PBEsol predicts that Ta2VO6 (C2/m) has a theoretical widest band gap in the vicinity of the Fermi level of 0.257 eV and a theoretical ε(lowest unoccupied) − ε(highest occupied) of 0.257 eV.
HSE06+D3(BJ) predicts that magnesium on a lattice site (Mg_S) (site 1 of 2) in S (P32) (1 out of 27) has a theoretical widest band gap in the vicinity of the Fermi level of 2.651 eV and a theoretical ε(lowest unoccupied) − ε(highest occupied) of 2.651 eV. Experimentally, undoped S (Fddd) has a band gap of 2.6 eV (300 K).
r2SCANh predicts that gamma-GeSe (P63mc) has a theoretical widest band gap in the vicinity of the Fermi level of 0.439 eV and a theoretical ε(lowest unoccupied) − ε(highest occupied) of 0.439 eV. In experiments on GeSe (P63mc), the optical gap is 0.5 eV (nanostructure, doped, 295 K, synchrotron FTIR absorbance).
HSE06 predicts that a molybdenum atom occupying a zinc lattice site (Mo_Zn) (site 1 of 3) in 6H-ZnS (1 out of 18) has a theoretical widest band gap in the vicinity of the Fermi level of 1.674 eV and a theoretical ε(lowest unoccupied) − ε(highest occupied) of 1.376 eV. In the lab, undoped ZnS (6H, P63mc) shows a band gap of 3.84 eV.
HSE06 predicts that Na3POS3 (Cmc21) has a theoretical widest band gap in the vicinity of the Fermi level of 4.068 eV and a theoretical ε(lowest unoccupied) − ε(highest occupied) of 4.068 eV.
PBEsol predicts that a vanadium atom occupying a niobium lattice site in TaNbO5 (C2/m) (1 out of 4) has a theoretical widest band gap in the vicinity of the Fermi level of 1.516 eV and a theoretical ε(lowest unoccupied) − ε(highest occupied) of 1.516 eV.
HSE06+SOC gives an iodine atom occupying a bromine lattice site (I_Br) in Cs2SnBr2Cl4 (I4/mmm) (1 out of 8) (remark: doubtful) a theoretical widest band gap in the vicinity of the Fermi level of 2.743 eV.
HSE06 gives a chromium atom occupying a bismuth lattice site (Cr_Bi) in Bi2Si3O9 (P63/m) (1 out of 4) a theoretical widest band gap in the vicinity of the Fermi level of 4.226 eV, a theoretical ε(lowest unoccupied) − ε(highest occupied) of 4.226 eV, a total magnetic moment per cell of 3 μB and a highest spin moment of any atom of 2.854 μB.
AK13 gives a neutral Ga-on-In antisite in InGaB2As4 (P1) (32-atom cell) a theoretical widest band gap in the vicinity of the Fermi level of 0.809 eV and a theoretical ε(lowest unoccupied) − ε(highest occupied) of 0.809 eV.
HSE06 predicts that a neutral lead vacancy defect (v_Pb) (next to 3 S and 3 Se) in Pb3SSe2 (P21/m) (24-atom simulation cell) has a theoretical widest band gap in the vicinity of the Fermi level of 0.993 eV and a theoretical ε(lowest unoccupied) − ε(highest occupied) of 0.000 eV.
B3LYP gives an antimony atom occupying a tantalum lattice site (Sb_Ta) in trirutile NiTa2O6 (1 out of 8) a theoretical widest band gap in the vicinity of the Fermi level of 4.411 eV, a theoretical ε(lowest unoccupied) − ε(highest occupied) of 4.411 eV, a total magnetic moment per cell of 8 μB and a highest spin moment of any atom of 1.729 μB.
r²SCAN gives an iridium atom occupying a silicon lattice site (Ir_Si) in C40 CrSi2 (1 out of 18) a theoretical widest band gap in the vicinity of the Fermi level of 0.222 eV and a theoretical ε(lowest unoccupied) − ε(highest occupied) of 0.000 eV. Measurements on undoped CrSi2 (C40 hexagonal, P6222) find a band gap of 0.35 eV (indirect).
PBEsol0 predicts that a rhodium atom occupying a tungsten lattice site (Rh_W) in CaWO4 (I41/a) (25% Rh doping) (remark: doubtful: this method may have relaxed the cell to another structure than the given one) has a theoretical widest band gap in the vicinity of the Fermi level of 2.592 eV, a theoretical ε(lowest unoccupied) − ε(highest occupied) of 2.592 eV and a highest spin moment of any atom of 0.337 μB.
LDA gives a ruthenium atom occupying a zirconium lattice site (Ru_Zr) in reidite (ZrSiO4) (I41/a) (1 out of 4) (remark: doubtful) a theoretical widest band gap in the vicinity of the Fermi level of 0.760 eV. Measurements on undoped ZrSiO4 (amorphous) find a band gap of 6.0 eV.
HSE06 gives a neutral O vacancy in PbB2O3F2 (P31m) (24-atom cell) a theoretical widest band gap in the vicinity of the Fermi level of 4.381 eV and a theoretical ε(lowest unoccupied) − ε(highest occupied) of 4.381 eV.
HSE06 gives NbPO5 (P4/nmm) a theoretical widest band gap in the vicinity of the Fermi level of 4.887 eV and a theoretical ε(lowest unoccupied) − ε(highest occupied) of 4.887 eV.
WC gives a carbon atom occupying a beryllium lattice site (C_Be) in zinc-blende BeS (F-43m) (1 out of 27) a theoretical widest band gap in the vicinity of the Fermi level of 0.990 eV and a theoretical ε(lowest unoccupied) − ε(highest occupied) of 0.990 eV. Experiment gives undoped BeS (F-43m) a band gap of 5.5 eV.
HSE06 predicts that a neutral P vacancy (site 3 of 4) in Al4P3As (Amm2) (32-atom cell) (remark: doubtful: a hybrid seldom loses a moment, so this one has probably kept a false state from its start) has a theoretical widest band gap in the vicinity of the Fermi level of 1.403 eV, a theoretical ε(lowest unoccupied) − ε(highest occupied) of 0.000 eV, a total magnetic moment per cell of 0.000 μB and a highest spin moment of any atom of 0.000 μB.
mBJ predicts that Zn substituting for In (next to 1 As and 3 Sb) in In2Al4AsSb5 (P1) (1 in 4) has a theoretical widest band gap in the vicinity of the Fermi level of 0.870 eV and a theoretical ε(lowest unoccupied) − ε(highest occupied) of 0.000 eV.
HSE06 gives a neutral iridium interstitial (Ir_i) in Na2IrF6 (P-31m) (27-atom simulation cell) a theoretical widest band gap in the vicinity of the Fermi level of 3.363 eV, a theoretical ε(lowest unoccupied) − ε(highest occupied) of 3.363 eV, a total magnetic moment per cell of 0.000 μB and a highest spin moment of any atom of 0.000 μB.
HSE06 predicts that a sulfur atom occupying a selenium lattice site (S_Se) in CaSeO4 (Cmce) (1 out of 4) has a theoretical widest band gap in the vicinity of the Fermi level of 5.968 eV and a theoretical ε(lowest unoccupied) − ε(highest occupied) of 5.968 eV.
MN15 gives AgFeZr2F11 (C2/m) (remark: doubtful) a theoretical widest band gap in the vicinity of the Fermi level of 6.018 eV.
DD-r2SCANH predicts that a neutral selenium vacancy defect (v_Se) (next to 1 Hf and 2 Zr) in Hf3ZrS4Se4 (P2/m) (24-atom simulation cell) (remark: doubtful: the moment doesn't fit the electron count, so bands are partly filled on this k-mesh) has a theoretical widest band gap in the vicinity of the Fermi level of 0.318 eV, a theoretical ε(lowest unoccupied) − ε(highest occupied) of 0.000 eV, a total magnetic moment per cell of 1.5 μB and a highest spin moment of any atom of 0.266 μB.
GW (G0W0@r2SCAN) gives CdZn3Te4 (Pmm2) a theoretical widest band gap in the vicinity of the Fermi level of 2.026 eV and a theoretical ε(lowest unoccupied) − ε(highest occupied) of 2.026 eV.
HSE06 predicts that a selenium atom occupying an arsenic lattice site (Se_As) in K2SiAs2 (Ibam) (1 out of 12) (remark: doubtful) has a theoretical widest band gap in the vicinity of the Fermi level of 0.865 eV.
HSE06 predicts that a neutral Cd vacancy (site 1 of 5) in Cd5Zn2Se3Te4 (R3m) (42-atom cell) (remark: doubtful: the run may have ended in a false, metastable or unconverged electronic or spin state) has a theoretical widest band gap in the vicinity of the Fermi level of 1.540 eV and a theoretical ε(lowest unoccupied) − ε(highest occupied) of 0.000 eV.
SCAN0 predicts that a neutral tellurium vacancy defect (v_Te) (site 1 of 4) in Cd7SSe2Te4 (Cm) (28-atom simulation cell) has a theoretical widest band gap in the vicinity of the Fermi level of 2.362 eV and a theoretical ε(lowest unoccupied) − ε(highest occupied) of 2.362 eV.
DSH+SOC predicts that ZnBiO3 (P-1) (remark: doubtful) has a theoretical widest band gap in the vicinity of the Fermi level of 2.587 eV.
HSE06 predicts that Cs16SeCl11Br4 (C2/m) has a theoretical widest band gap in the vicinity of the Fermi level of 2.686 eV, a theoretical ε(lowest unoccupied) − ε(highest occupied) of 1.642 eV and a highest spin moment of any atom of 0.875 μB.
LMBJ gives rutile TiO2 a theoretical widest band gap in the vicinity of the Fermi level of 2.854 eV and a theoretical ε(lowest unoccupied) − ε(highest occupied) of 2.854 eV. Experimentally, TiO2 (P42/mnm) has a band gap of 3.0 eV (rutile, bulk).
HSE06 predicts that In substituting for Sn in Zn2SnGeAs4 (I-4) (1 in 5) has a theoretical widest band gap in the vicinity of the Fermi level of 0.808 eV and a theoretical ε(lowest unoccupied) − ε(highest occupied) of 0.000 eV.
GFN1-xTB (tight binding) gives a phosphorus atom occupying a germanium lattice site (P_Ge) in GeSi4 (I-4m2) (1 out of 10) a theoretical widest band gap in the vicinity of the Fermi level of 0.278 eV and a theoretical ε(lowest unoccupied) − ε(highest occupied) of 0.000 eV. Experiment gives Si0.8Ge0.2 (alloy, amorphous) an optical gap of 1.62 eV (film, hydrogenated (a-Si1-xGex:H), glow discharge).